First-principles data

| Crystal | Symmetry | Case | experimental value | Method | Remark | Result |
|---|---|---|---|---|---|---|
| α-cesium chloride | Pm3̄m | (111) biaxial strain, ε = +0.75% | CsCl (Pm-3m): highest zone-centre phonon = 101 cm⁻¹ (film, far-infrared transmission) | GGA-PBEsol | without LO-TO splitting | highest-frequency Γ mode without LO–TO splitting 96 cm^-1 |
| Li₂Ag₄O₃ | P3̄m1 | under 4 GPa | - | GGA-PBEsol | - | average volume per atom 11.9 Å^3/atom |
| silver | - | under 6 GPa | Ag (Fm-3m) at ambient pressure: plasma energy = 9.01 eV | WC | - | average DOS within approximately ±0.2 eV of the Fermi level 0.251 states/eV per atom; mean Fermi speed 14.71 10⁵ m/s; Drude plasma energy ħω_p averaged over directions 9.473 eV; direction-averaged ρλ 8.177 10⁻¹⁶ Ω m² |
| cubic perovskite strontium zirconate | - | - | - | r²SCAN | - | computed band gap 3.87 eV |
| Nb3Mo2CN4 | Amm2 | -0.75% biaxial strain in the (001) plane | - | GGA-PBE | - | lattice parameter along the a axis 2.833 Å; b lattice parameter 2.917 Å; c-axis lattice parameter 25.52 Å; crystal density 8.480 g/cm3; mean distance to the closest neighbouring atom 2.201 Å; shortest Mo–neighbor distance in the first coordination shell 2.190 Å |
| B2 CuZr | - | (111) biaxial strain, ε = +3% | - | PET-OMat-S (machine-learned potential) | - | strain energy Es 16.60 meV/atom; average of the two in-plane principal stresses (tension taken as positive) 5.037 GPa |
| CoAl₅ | R3̄c | - | - | MACE-MPA-0 (machine-learned potential) | - | average volume per atom 14.4 Å^3/atom |
| KNaH₂Se₂ | Pm | lattice fixed to that of KNaH₂S₂ | - | HSE06@PBE | - | computed band gap 3.36 eV |